Calculations on Al4ZnMgO8 (No. 38) with r²SCAN yield a volume of 8.6 Å³/atom. Calculations on Zn6S2Te3Se (No. 1) (at a pressure of 1 GPa) with HSE yield a volume of 24.3 Å³/atom. Calculations on AlCo4Ni3 (No. 123) with MACE-MPA-0 (machine-learned potential) yield a volume of 11.2 Å³/atom. With r2SCAN+D3(BJ), we obtain for Zr2Hf2Se7Te (No. 8) (at a pressure of 3 GPa) a volume of 24.2 Å³/atom. Calculations on Ta (No. 66) with rMS-RPBEl yield a volume of 18.2 Å³/atom. As measured, Ta (P-421m) has a volume of 18.44 Å³/atom (295 K, diffraction). Calculations on CoTaScSi2 (No. 12) (under biaxial strain of -1% in the (010) plane) with GGA-PBEsol yield a volume of 14.3 Å³/atom. Calculations on AgPt5 (No. 123) with PET-OMAD-S (machine-learned potential) yield a volume of 15.2 Å³/atom. Calculations on Sn2Cd4STe5 (No. 156) with r²SCAN yield a volume of 28.0 Å³/atom. Calculations on TiSe5 (No. 63) (under biaxial strain of +2.4% in the (010) plane) with PET-MAD-S 1.6+D3(BJ) (machine-learned potential) yield a volume of 25.2 Å³/atom. With SevenNet-0 (machine-learned potential), we obtain for PbHf3O (No. 63) a volume of 18.3 Å³/atom. Calculations on GaY3O6 (No. 36) (at a pressure of 2.5 GPa) with r²SCAN yield a volume of 13.1 Å³/atom. With r²SCAN, we obtain for Ni4SiGe3 (No. 6) (under biaxial strain of +1.5% in the (010) plane) a volume of 13.1 Å³/atom.